Calculated properties

When TaNb7C4N4 (C2, no. 5) (+1.6% (001) biaxial strain) is calculated with DFT-PBEsol, the mean atomic volume is 11.2 Å³/atom.

We ran DFT-PBEsol on NaLiV2O6 (C2/c, no. 15) (-1% (001) biaxial strain) and found that its mean atomic volume is 13.3 Å³/atom. Experimentally, unstrained NaLiV2O6 (C2/c) has a volume of 13.27 Å³/atom (diffraction).

When Cs2FeCdC6N6 (Fm-3m, no. 225) is calculated with SevenNet-0 (machine-learned potential), the mean atomic volume is 19.6 Å³/atom.

When GeBiGaTe4 (I-4m2, no. 119) is calculated with DFT-PBE, the mean atomic volume is 31.1 Å³/atom.

We ran DFT-PBE on Ba2ZrTiO6 (Fm-3m, no. 225) and found that its mean atomic volume is 14.0 Å³/atom.

When MgBi (P-6m2, no. 187) (+1% (0001) biaxial strain) is calculated with PET-OMAD-S (machine-learned potential), the mean atomic volume is 27.0 Å³/atom.

When hexagonal Y2O3 (P-3m1, no. 164) (+2% (11-20) biaxial strain) is calculated with MS2, the mean atomic volume is 13.7 Å³/atom. Experiment gives unstrained Y2O3 (Ia-3) a volume of 14.87 Å³/atom (diffraction).

When CuAl3 (P4/mmm, no. 123) is calculated with DFT-PBE, the mean atomic volume is 15.1 Å³/atom.